Q: What does r²SCAN+rVV10 give for SnSiS3 (space group P1)?
A: The calculated band gap is 2.05 eV.

Q: What does HSE06 give for Ba3Sc2O5F2 (space group I4mm)?
A: The calculated band gap is 5.16 eV.

Q: What does an optimally tuned hybrid with spin-orbit coupling give for Mg2Ga3S6 (space group P1)?
A: The calculated band gap is 4.56 eV.

Q: What does DD-RSH-CAM with spin-orbit coupling give for PbHf(BO3)2 (space group R-3)?
A: The calculated band gap is 6.31 eV.

Task: estimate the HSE06 result for V5S9 (space group C2/m).
Answer: calculated band gap 0.00 eV

Q: What does HSE06 give for KCaGd2ScHfO8 (space group P-421m)?
A: The calculated band gap is 4.54 eV.

Task: estimate the HSE06 result for Sr2CaZnGaAsO4 (space group P2_1/m).
Answer: calculated band gap 1.02 eV

Task: estimate the r²SCAN+rVV10 result for CdSn4Se5 (space group P3m1).
Answer: calculated band gap 0.50 eV

Task: estimate the HSE06 result for Li2SrCaCuPN4 (space group P2_1).
Answer: calculated band gap 3.02 eV

Task: estimate the r2SCAN result for TbAgSe2 (space group Pnma) (remark: 4f levels left out).
Answer: calculated band gap 2.23 eV

Task: estimate the DD-r²SCANH with spin-orbit coupling result for Hg5Cd12GeSe6S12 (space group Cm).
Answer: calculated band gap 1.15 eV

Task: estimate the HSE06 result for Li2Mg3Ge2Se8 (space group P2_1).
Answer: calculated band gap 2.24 eV

Task: estimate the r2SCAN result for Sc2Co3Ga (space group R-3m).
Answer: calculated band gap 0.00 eV

Q: What does DD-r²SCANH with spin-orbit coupling give for MoSeS (space group P3m1)?
A: The calculated band gap is 0.91 eV.
Experimentally, MoSeS (Janus 1H monolayer, P3m1) has an optical gap of 1.75 eV (monolayer, 77 K, photoluminescence).

Q: What does HSE06 give for Mg3Si4O10(O2) (space group P-1)?
A: The calculated band gap is 5.65 eV.

Task: estimate the r2SCAN result for Mn8CoNiPt6 (space group Cmcm).
Answer: calculated band gap 0.00 eV